Computed values

Sc2InGaO6 (R3), R3-ordered, unlike-pair fraction 75% by PBE => atomic volume 11.8 Å3/atom
Au2AlSn (P-6m2) by SCAN => atomic volume 20.1 Å3/atom
NaYAsBr (R3m) by PBE => atomic volume 28.0 Å3/atom
Ca2CoTaO6 (P2_1/m) by PBE+U => atomic volume 11.9 Å3/atom
wurtzite InAs, +0.5% equibiaxial strain in (11-20) by PET-OMat-S (machine-learned potential) => atomic volume 29.9 Å3/atom [lab value: unstrained InAs (F-43m): volume = 27.79 Å³/atom (diffraction)]
ZrTi2N3 (C2/m) by PBEsol => atomic volume 10.2 Å3/atom
LaYRh6Ga4 (P6/mmm) by PET-OMat-S (machine-learned potential) => atomic volume 17.6 Å3/atom
ordered Mg0.25Zn0.75O (P-43m), uniaxial [001] strain of +3% by rigid-ion Morse (force field) => atomic volume 11.8 Å3/atom